Computed values

At the r²SCAN level, LiWRu2 in Fm-3m shows a shear modulus of 92 GPa and a Young's modulus of 244 GPa. At the r²SCAN level, RhZr4N3 in P63/mmc shows a net magnetic moment of 0.00 μB/atom. According to r²SCAN+rVV10, a neutral Se vacancy in RbBi4Se7 in C2/m has a change of the net moment by a vacancy of 0.00 μB. According to HSE, ZnZrN2 in I41/amd has a theoretical band gap of 1.78 eV. According to r²SCAN, Ir2Al3 in I4/mmm (remark: the magnetic order is undecided) has a net magnetic moment of 0.15 μB/atom. According to r²SCAN, CdSb2Se4 in C2/m has a volume of 30.7 Å³/atom. At the r²SCAN level, a La13Ga2(131) slab in P-1 shows a work function of 2.99 eV. At the r²SCAN level, SrTiTeO6 in P312 shows a net magnetic moment of 0.00 μB/atom. At the DD-r²SCANH with spin-orbit coupling level, Mg4Te3Se in Pmn21 shows an excess of the least direct gap over the band gap by DD-r2SCANH of 0.00 eV. At the r²SCAN level, Sr2Pd3As3 in Cmcm shows a volume of 21.6 Å³/atom. According to r²SCAN, a dilute Co solute in Ti4MoC4 in I4/m has a heat of solution of Co of 1.13 eV, a heat of solution of Co at saturation of 1.13 eV and a change of volume by one atom of Co of -3.8 Å³. According to r²SCANh, AuBi2 in Pa-3 has a formation energy of 0.01 eV/atom. At the the study of adsorption in BEEF-vdW (on RPBE's structures) level, a Ho2Ni3Ga5(132) slab in Cmc21 shows a spread of the adsorption energy of H over BEEF-vdW's ensemble of 0.09 eV, a spread of the adsorption energy of CO over BEEF-vdW's ensemble of 0.11 eV and a spread of the adsorption energy of H less that of CO over BEEF-vdW's ensemble of 0.09 eV. According to HSE06 with spin-orbit coupling, BiPdS in P213 has a narrowing of HSE06's band gap by spin-orbit coupling of 0.00 eV. At the r²SCAN level, the (001) surface of Ti4ZnGa11 in P4mm shows a surface energy of 1.21 J/m2. At the r²SCAN+rVV10 level, a half-Heusler MgCuSb(100) slab shows a work function of 4.03 eV. At the a search for hops corrected in HSE06 (with a learned potential, which alone relaxed some or all structures) level, SrSnO3 in Cmcm shows a migration barrier for O by vacancies in all three directions, by HSE06 of 0.73 eV. At the r²SCAN level, Hg2TeO5 in Pna21 shows a volume of 13.6 Å³/atom. Experimentally, it has a volume of 13.42 Å³/atom (diffraction). At the r²SCAN+U level, ilmenite-type NiMnO3 shows a net magnetic moment of 0.20 μB/atom. Experimentally, it has a saturation moment per atom of 0.14 μB (ilmenite, approximate, per formula unit). At the r²SCAN level, YNi3Sn2 in P-62m shows a density of 8.06 g/cm³, an energy above competing phases of 7 meV/atom, a cohesive energy of 4.54 eV/atom and a states at Fermi level of 0.61 per eV per atom. According to r²SCAN, Ti3C2 in C2/m has a formation energy of -0.84 eV/atom. According to GGA-PBEsol, Ta2Nb3C4 in C2/m has a shear modulus of 174 GPa and a Young's modulus of 429 GPa. At the r²SCAN level, K2MgWO2(PO4)2 in P1 shows a density of 3.73 g/cm³, an energy above competing phases of -17 meV/atom and a cohesive energy of 5.48 eV/atom. According to r²SCAN, a ZrNiGa(11-21) slab in P-62m has an adsorption energy of F by r2SCAN of -2.329 eV. According to r²SCAN, at 300 K with vibrations, Ti2VC3 in P-3m1 has a volume at 300 K with vibrations by r2SCAN of 9.79 Å³ per atom. At the r²SCAN+rVV10 level, LiIn2S3Br in Ima2 shows a net magnetic moment of 0.00 μB/atom. According to r²SCAN, the (100) surface of antiperovskite Mn3ZnN in Pm-3m (remark: on the MnZn side of (100), next to Mn) has a barrier to splitting gaseous H2 in r2SCAN of 0.17 eV and a transition-state energy for splitting H2 in r2SCAN of 0.17 eV. According to r²SCAN+rVV10, In4GeSb4 in I4/m has a bulk modulus of 36 GPa. At the r²SCAN level, magnesium gallium sulfide (MgGa2S4) in Imma shows a density of 3.63 g/cm³, an energy above competing phases of 93 meV/atom and a cohesive energy of 3.72 eV/atom. At the r²SCAN level, ErFe8Al4 in I4/mmm shows a volume of 13.9 Å³/atom. According to r²SCAN, Zn2Co3O8 in P4332 has a density of 5.51 g/cm³, an energy above competing phases of 90 meV/atom and a cohesive energy of 4.32 eV/atom. According to r²SCAN+rVV10, RuTe7Se32 in P1 has a net magnetic moment of 0.00 μB/atom.